First-principles data

At the r²SCAN+rVV10 level, C14H8CdN4O4 (space group #14) shows a volume of 10.1 Å³/atom.

According to r²SCAN+rVV10, Rb3BiPu2Se6 (space group #12) has a volume of 31.8 Å³/atom.

According to r²SCAN+rVV10, In(HF2)F2 (space group #15) has a volume of 11.6 Å³/atom.

According to r2SCAN meta-GGA, V2Ir3Al (space group #123) has a volume of 13.7 Å³/atom.

At the r2SCAN meta-GGA level, Nb12IrSn3 (space group #47) shows a volume of 18.2 Å³/atom.

At the r2SCAN meta-GGA level, Ru2GaGe (space group #123) shows a volume of 13.5 Å³/atom.

According to r2SCAN meta-GGA, Ba3Sr2Au4 (space group #12) has a volume of 39.1 Å³/atom.

At the r²SCAN+rVV10 level, K2NpO2Cl4 (space group #12) shows a volume of 23.8 Å³/atom.

According to r²SCAN+U, FeMoSbO6 (space group P42nm) has a volume of 11.3 Å³/atom.

According to r2SCAN meta-GGA, TaWIr2 (space group #123) has a volume of 15.3 Å³/atom.

According to r2SCAN meta-GGA, ZrMoAl (space group #74) has a volume of 17.9 Å³/atom.

According to r2SCAN meta-GGA, Sc2RhPt (space group P4/mmm) has a volume of 17.1 Å³/atom.

At the r2SCAN meta-GGA level, CoNi6Sb (space group #123) shows a volume of 11.6 Å³/atom.

At the r2SCAN meta-GGA level, Y2Al3Ge (space group Pmm2) shows a volume of 21.4 Å³/atom.

At the r²SCAN+rVV10 level, Cs5AuBr4 (space group #139) shows a volume of 46.8 Å³/atom.

According to r2SCAN meta-GGA, Sc3PtC (space group #74) has a volume of 17.4 Å³/atom.

According to r2SCAN meta-GGA, V4CrGa (space group C2/m) has a volume of 13.5 Å³/atom.

At the r2SCAN meta-GGA level, Sc3Zr2Ni2 (space group #12) shows a volume of 19.7 Å³/atom.

At the r2SCAN meta-GGA level, MoPd3Pt3 (space group P63/m) shows a volume of 15.1 Å³/atom.

At the r2SCAN meta-GGA level, SnO2 (space group Pnma) shows a volume of 13.7 Å³/atom. Experimentally, SnO2 (P42/mnm) has a volume of 11.92 Å³/atom (diffraction).

At the r2SCAN meta-GGA level, Ag2Cr2RhS6 (space group C2/m) shows a volume of 20.1 Å³/atom.

At the r2SCAN meta-GGA level, Cu2Ag2Au7 (space group #44) shows a volume of 16.9 Å³/atom.

At the r²SCAN+U level, FeOF (space group I41/a) shows a volume of 11.1 Å³/atom.

At the r²SCAN+rVV10 level, Sr2La4Sb3O2 (space group #139) shows a volume of 28.8 Å³/atom.

According to r2SCAN meta-GGA, Zr4CuSi4 (space group C2/m) has a volume of 16.9 Å³/atom.

According to r2SCAN meta-GGA, Ta6RhIr5 (space group #71) has a volume of 15.8 Å³/atom.

According to r2SCAN meta-GGA, samarium metaphosphate (space group #20) has a volume of 13.2 Å³/atom.

According to r2SCAN meta-GGA, LaYCuAg (space group #99) has a volume of 24.0 Å³/atom.

At the r2SCAN meta-GGA level, CeBiPuO2 (space group #107) shows a volume of 21.3 Å³/atom.

At the r2SCAN meta-GGA level, ZrAu5 (space group P-62m) shows a volume of 18.1 Å³/atom.

At the r2SCAN meta-GGA level, V2MoIn (space group #123) shows a volume of 16.0 Å³/atom.

According to r2SCAN meta-GGA, Ba3PdPt (space group #12) has a volume of 38.8 Å³/atom.